## TaNb4Te2S2 (space group Cm)
r²SCAN results
density ρ: 8.41 g/cm^3
energy relative to the most stable decomposition products: 55 meV per atom
cohesive energy per atom: 5.59 eV atom⁻¹
electronic DOS g(EF): 0.52 per eV per atom

## ReMnRh2 (space group P4/mmm)
r²SCAN results
formation energy from the elements: -0.28 eV atom⁻¹

## Cs2CdSnO4 (space group I-4, #82)
r²SCAN results
ε_STH − ε_VBM: 1.28 eV
hole self-trapping energy: 0.41 eV

## magnesium diiodide (space group P42/nmc, #137)
DD-RSH-CAM with spin-orbit coupling results
calculated excess of the smallest direct bandgap over the fundamental bandgap at the DD-RSH-CAM level: 0.00 eV

## Y2CF2 (space group P-3m1, #164)
HSE06 results
total magnetic moment per atom: 0.00 μB/atom

## gamma-Zn3(PO4)2 (space group P21/c)
r²SCAN results
average volume per atom: 12.3 Å3/atom
observed: Zn3(PO4)2 (C2/c): volume 12.80 Å³/atom (diffraction)

## Mg-doped GaP (1×10¹³ cm⁻³) under +0.6% strain
effective-mass theory with HSE06 parameters and dopant level results
impurity binding energy: 43.5 meV

## Pt2AuCd (space group P2/m, #10), (001) surface plane
PBE results
work function: 5.29 eV